Simulation summary

compound & symmetry & case & experiment & theory & remark & result \\
\hline
Mg2YPd3 & P4/mmm & - & - & r²SCAN+SOC & - & D(E) averaged from about 0.2 eV below to about 0.2 eV above E$_{F}$ 0.451 states/eV per atom \\
tetragonal Ca$_{2}$AgGaTe$_{4}$ & I$\bar{4}$2m & - & - & DFT (PBEsol) & - & lowest optical phonon frequency at Γ (imaginary shown as negative) 25.68 cm-1 \\
Hf2SnTe3H6 & Cm & - & - & r2SCAN meta-GGA & - & cell volume per atom 14.9 Å³ per atom \\
trigonal VTiSiC$_{3}$ & P3m1 & - & - & PET-OMat-S (machine-learned potential) & without LO-TO splitting & maximum zone-center phonon frequency (no LO-TO splitting) 763 cm-1 \\
tetragonal calcium silicon nitride (CaSiN$_{2}$) & I$\bar{4}$2d & - & CaSiN2 (Pbca): volume = 12.11 Å³/atom (150 K, diffraction) & WC & - & cell volume per atom 12.0 Å³ per atom \\
rhombohedral TlScTe$_{2}$ & R3m & - & - & BLYP & - & electron effective mass 0.59 m₀ \\
orthorhombic yttrium indate (YInO$_{3}$) & Pnma & - & - & r²SCAN+D3(BJ)-ATM & - & lowest optical phonon frequency at Γ (imaginary shown as negative) 42.36 cm-1; average high-frequency dielectric constant 4.216; static refractive index n(0) averaged over directions 2.053 \\
orthorhombic K$_{4}$Be$_{4}$AsP$_{3}$ & Imm2 & - & - & HSE12 & - & theoretical band gap 1.90 eV \\
D022 VAl3 & I4/mmm & +1.6% uniaxial strain along [100] & - & HSE06 hybrid DFT & - & cell volume per atom 14.5 Å³ per atom \\
rhombohedral AgTlSe$_{2}$ & R$\bar{3}$m & - & AgTlSe2 (P-31m): volume = 28.01 Å³/atom (diffraction) & PBEsol+D3(BJ) & - & cell volume per atom 21.6 Å³ per atom \\
rhombohedral Ti$_{2}$GeN & R$\bar{3}$m & - & - & HISS & - & theoretical band gap 0.00 eV \\
tetragonal InAuSb$_{2}$ & P$\bar{4}$m2 & - & - & HSE06 hybrid DFT & - & theoretical band gap 0.00 eV \\
α-quartz silicon(IV) oxide & P3$_{2}$21 & - & volume = 12.58 Å³/atom (diffraction) & r2SCAN meta-GGA & - & cell volume per atom 12.6 Å³ per atom \\
tetragonal Na$_{2}$LiInI$_{4}$ & I4/mmm & - & - & MN15-L & - & harmonic mean of the directional hole effective masses 0.276 m₀ \\
rhombohedral ScInO & R$\bar{3}$m & - & - & HISS & - & D(E) averaged from about 0.2 eV below to about 0.2 eV above E$_{F}$ 0.299 states/eV per atom \\
tetragonal TaPt & P4/nmm & -3% equibiaxial strain in (100) & - & EAM (force field) & - & energy relative to the unstrained structure 10.25 meV atom⁻¹; average in-plane stress (tensile positive) -3.096 GPa \\
rhombohedral SrAlInSnO$_{6}$ & R3 & +1% equibiaxial strain in (11$\bar{2}$0) & - & RS-DDH & - & theoretical direct gap E$_{g}$,dir 5.741 eV \\
rhombohedral CdPbO$_{3}$ & R$\bar{3}$ & - & - & DFT-LDA & without LO-TO splitting & maximum zone-center phonon frequency (no LO-TO splitting) 544 cm-1 \\
rhombohedral Mg$_{2}$CdZnO$_{4}$ & R3m & - & - & DFT (PBEsol) & - & bulk elastic modulus 159 GPa \\
MnCu & P4/mmm & - & - & WC & - & theoretical band gap 0.00 eV \\
orthorhombic HfCoNiGa & Imm2 & - & - & PBEsol+DMFT & - & max. long-lived d moment (PM state) 0.470 μ_B; maximum short-time (τ = 0) d-shell moment 1.455 μ_B; quasi-particle mass in units of the bare band mass 1.621 \\
cubic NiAlGe & F$\bar{4}$3m & at 4 GPa & - & HSE06 hybrid DFT & - & theoretical band gap 0.00 eV \\
β1-Cu$_{3}$Al & Fm$\bar{3}$m & ε_[111] = -0.75%, uniaxial & - & r2SCAN meta-GGA & - & D(E) averaged from about 0.2 eV below to about 0.2 eV above E$_{F}$ 0.255 states/eV per atom; average band velocity magnitude at E$_{F}$ 12.22 10⁵ m/s; energy relative to the unstrained structure 0.614 meV atom⁻¹; σ (uniaxial, tension positive) -2.241 GPa \\
tetragonal SnPb$_{2}$CGe$_{2}$ & I$\bar{4}$m2 & under +1.8% shear between [001] and [110] & - & PBEsol+D3(BJ) & - & D(E) averaged from about 0.2 eV below to about 0.2 eV above E$_{F}$ 0.276 states/eV per atom \\